First-principles data

SevenNet-0+D3(BJ) (machine-learned potential) gives C6H6N2OS2 (P21, no. 4) (pressurized to 1 GPa) (remark: doubtful: it relaxed to a cell whose proportions differ from the given one's by over 8%) a volume per atom of 10 Å³/atom. Measurements on C6H6N2OS2 (P21) at ambient pressure find a volume of 11.79 Å³/atom (203 K, diffraction). BEEF-vdW predicts that Ta5Rh (Cmmm) (+3% uniaxial strain along [100]) has an E_strained − E_unstrained of 6.632 meV per atom and a uniaxial normal stress (compression negative) of 4.374 GPa. DFT-PBEsol predicts that AlAsO4 (Cmcm) has a volume per atom of 11 Å³/atom. As measured, AlAsO4 (P3121) has a volume of 13.61 Å³/atom (173 K, diffraction). r2SCAN-L predicts that AgMg3Nb6 (Amm2, no. 38) has a density of electronic states g(E) within roughly 0.2 eV on either side of the Fermi level of 0.757 states/eV per atom. DFT (LDA) gives ZnFe6Si (R-3m, no. 166) (remark: doubtful: it includes the strain energy of another functional's geometry) an enthalpy of formation of -0.1 eV/atom. r2SCAN+D3(BJ) gives C6H8S4 (P1, no. 1) (pressurized to 4 GPa) an electron band mass of 2.71 m_e. DFT-r2SCAN predicts that VIr (Pm-3m) has a volume per atom of 14 Å³/atom. In the lab, VIr (P4/mmm) shows a volume of 14.00 Å³/atom (diffraction). PET-OMat-S (machine-learned potential) predicts that BiPdEr (F-43m, no. 216) has an enthalpy of formation of -0.9 eV/atom. rVV10+U+SOC predicts that Gd2CN2O2 (P-3m1, no. 164) has a maximum site-projected spin moment of 6.790 Bohr magnetons and a max. abs. orbital moment on a single atom of 0.007 Bohr magnetons. DFT-HSE06 gives Hf2OCl5 (I4/mmm, no. 139) a density of electronic states g(E) within roughly 0.2 eV on either side of the Fermi level of 0.246 states/eV per atom. HSE06+D3 predicts that C2ZnN2 (I-42d, no. 122) has a volume per atom of 21 Å³/atom. DFT-PBEsol predicts that RuCr2 (Fd-3m, no. 227) (pressurized to 1.5 GPa) has a density of electronic states g(E) within roughly 0.2 eV on either side of the Fermi level of 0.760 states/eV per atom.